Computed values

At the LDA level, ordered WReSe3.5Te0.5 (Pm) shows a density of states N(E) averaged over approximately EF ± 0.4 eV of 0.384 states/eV per atom. At the r2SCAN level, NbTiMo2Si8 (Pm) shows a density of states N(E) averaged over approximately EF ± 0.4 eV of 0.463 states/eV per atom. According to rev-vdW-DF2, WSnTe4 (Pmn21) has a density of states N(E) averaged over approximately EF ± 0.4 eV of 0.542 states/eV per atom. According to PBE, Mn2FeNi9 (Cmmm) (+2% biaxial strain in the (001) plane) has a density of states N(E) averaged over approximately EF ± 0.4 eV of 0.788 states/eV per atom, a near-EF spin polarization of -19.34 % and a maximum atom-resolved spin moment of 3.465 μB. According to PBE+D3(BJ), TaMoS4 (P-3m1) (-1.6% biaxial strain in the (10-10) plane) has a density of states N(E) averaged over approximately EF ± 0.4 eV of 0.317 states/eV per atom, an E(ε) − E(0) of 4.494 meV/atom and a direction-averaged in-plane stress σip (positive for tension) of -2.422 GPa. According to LDA, CdSn5Se6 (Cmm2) has a density of states N(E) averaged over approximately EF ± 0.4 eV of 0.223 states/eV per atom. According to PBEsol, RuCoNi2Ge4 (Pm) (-1.5% biaxial strain in the (001) plane) has a density of states N(E) averaged over approximately EF ± 0.4 eV of 0.411 states/eV per atom, an E(ε) − E(0) of 5.897 meV/atom and a direction-averaged in-plane stress σip (positive for tension) of -4.825 GPa. At the PBEsol level, TaNbC2 (Imma) (remark: doubtful) shows a density of states N(E) averaged over approximately EF ± 0.4 eV of 0.332 states/eV per atom. According to PW91, Hf4Nb2CN5 (P-3m1) has a density of states N(E) averaged over approximately EF ± 0.4 eV of 0.243 states/eV per atom. At the PBEsol level, Y5Si3 (P63/mcm) (-1.5% uniaxial strain along [0001], other dimensions held) shows a density of states N(E) averaged over approximately EF ± 0.4 eV of 0.689 states/eV per atom, an E(ε) − E(0) of 2.241 meV/atom and a stress along the uniaxial loading direction (positive for tension) of -1.998 GPa. At the revTPSS level, Nb2TiN3 (P2/m) shows a density of states N(E) averaged over approximately EF ± 0.4 eV of 0.466 states/eV per atom. At the PBE level, TaVC2 (P3m1) shows a density of states N(E) averaged over approximately EF ± 0.4 eV of 0.589 states/eV per atom, a near-EF spin polarization of -0.79 % and a maximum atom-resolved spin moment of 0.372 μB. At the LDA level, B2 MnZn (-3.6% biaxial strain in the (001) plane) shows a density of states N(E) averaged over approximately EF ± 0.4 eV of 0.742 states/eV per atom and a maximum atom-resolved spin moment of 3.102 μB. As measured, unstrained Mn0.50Zn0.50 (alloy, β1, CsCl type, Pm-3m) has an ordered moment of 3.4 μB (for Mn, canted, total Mn moment, neutron diffraction). According to revPBE, PdCrO2 (C2/m) (+3% uniaxial strain along [010], other dimensions held) has a density of states N(E) averaged over approximately EF ± 0.4 eV of 0.262 states/eV per atom and a maximum atom-resolved spin moment of 2.598 μB. Experimentally, unstrained PdCrO2 (delafossite, R-3m) has an ordered moment of 2.2 μB (single crystal, for Cr, 2 K, single-crystal neutron diffraction). At the SCAN level, W2MoReS8 (P3m1) shows a density of states N(E) averaged over approximately EF ± 0.4 eV of 0.232 states/eV per atom. At the MS2 level, MnCo6 (Cmcm) shows a density of states N(E) averaged over approximately EF ± 0.4 eV of 0.946 states/eV per atom, a near-EF spin polarization of -4.70 % and a maximum atom-resolved spin moment of 1.754 μB.